DFT results

* calcite CaCO3 [R-3c]: B3LYP average volume per atom 12.6 Å³ per atom [experiment: volume = 12.25 Å³/atom (295 K, diffraction)]
* uranium trisilicide (USi<sub>3</sub>) [Pm-3m, #221]: vdW-DF2 average volume per atom 18.0 Å³ per atom [experiment: volume = 16.44 Å³/atom (diffraction)]
* TlHgCl3 [Pnma]: BEEF-vdW average volume per atom 33.5 Å³ per atom
* defect chalcopyrite CdGa2S4 [I-4]: revPBE+D3 average volume per atom 21.8 Å³ per atom [experiment: volume = 22.37 Å³/atom (diffraction)]
* KIn(TeO<sub>3</sub>)<sub>2</sub> [Pnma, #62]: RPBE average volume per atom 18.9 Å³ per atom [experiment: volume = 16.01 Å³/atom (298 K, diffraction)]
* L21 Ni<sub>2</sub>ZrAl: GGA-PBEsol average volume per atom 13.9 Å³ per atom
* monazite samarium phosphate: r2SCANh average volume per atom 11.8 Å³ per atom [experiment: volume = 11.76 Å³/atom (diffraction)]
* Ba2B10O17 [P-1]: r2SCAN+D3 average volume per atom 10.6 Å³ per atom [experiment: volume = 10.64 Å³/atom (296 K, diffraction)]